Calculated properties

Compound, Space group, Case, Theory, Average volume per atom [Å³/atom], measured
anhydrite (CaSO4), Cmcm, -, r²SCAN, 12.7, volume 12.71 Å³/atom (diffraction)
V8C6Se, Immm, no spin, r²SCAN, 10.5, -
monoclinic La3CrTi3O12, Pm, -, r²SCAN+U, 12.3, -
Ag16Hg8AuGe7S32, P1, -, r²SCAN, 23.1, -
chalcopyrite-type ZnGeP2, -, -, HSEsol, 19.6, volume 20.05 Å³/atom (diffraction)
cubic Sr3CdS4, P-43m, -, r²SCAN, 33.7, -
trigonal ThRh3Zn2, P-3m1, -, r²SCAN, 16.3, -
triclinic Cu20O8(AsO4)7(SeO4), P1, -, r²SCAN+U, 11.6, -
rhombohedral HoBiSe3, R3m, -, r²SCAN+rVV10, 28.2, -
orthorhombic Cs2BiSb2, Fmmm, -, r²SCANh, 50.5, -
Dy3Fe2Si3, Cmcm, -, r²SCAN, 18.7, -
tetragonal CaCu6As2, P4/mmm, -, r²SCAN, 15.2, -
orthorhombic In3PTe3, Pmn21, -, r²SCAN+rVV10, 32.7, -
monoclinic YAl3N4, Cm, -, r²SCAN+rVV10, 12.2, -
SrGeO3, P21/c, -, r²SCAN, 14.8, "SrGeO3 (C2/c): volume 15.91 Å³/atom (293 K, diffraction)"
Cd2GeO4, Pnma, -, r²SCAN+rVV10, 15.8, volume 13.54 Å³/atom (diffraction)
triclinic BiRuO5, P1, -, r²SCAN+rVV10, 15.8, -
BaSr11Lu24O48, Imm2, -, r²SCAN, 14.2, -
triclinic KZr12Te16, P-1, -, r²SCAN, 29.5, -
orthorhombic HfAsTe, Immm, -, r²SCAN, 22.5, -
CoAl31O48, R3, -, r²SCAN, 8.5, -
Sn2Se3, P-3m1, -, r²SCAN+rVV10, 26.1, -
rhombohedral Rh3Cu2, R-3m, -, r²SCAN, 13.0, -
SrNb2O4, Pbcm, -, HSE06, 13.2, -